CMo2N3Ta2 in P3m1, no. 156, ε_[0001] = -1%, uniaxial
functional: PBEsol
volume: 10.3 Å³/atom

FeSi2 in Fm-3m
functional: HISS
volume: 12.3 Å³/atom
observed: FeSi2 (P4/mmm): volume = 12.88 Å³/atom (diffraction)

InCdTiCl6 in P312
functional: SevenNet-l3i5 (machine-learned potential)
volume: 29.6 Å³/atom

CS2 in P42/mnm
functional: HSE06+D3
volume: 31.0 Å³/atom

Pb3SSn3Te5 in Cm, no. 8, -0.8% isotropic strain within the (001) plane
functional: HSE06
volume: 32.3 Å³/atom

ordered TaGa0.75Al0.25 in Pmm2, no. 25, ε_[001] = +0.5%, uniaxial
functional: PBEsol
volume: 16.1 Å³/atom

TaTi2 in Cmmm, no. 65
functional: r2SCAN
volume: 17.4 Å³/atom

Ge2Hf3Ni3Si in P-62m, no. 189
functional: r2SCAN
volume: 14.9 Å³/atom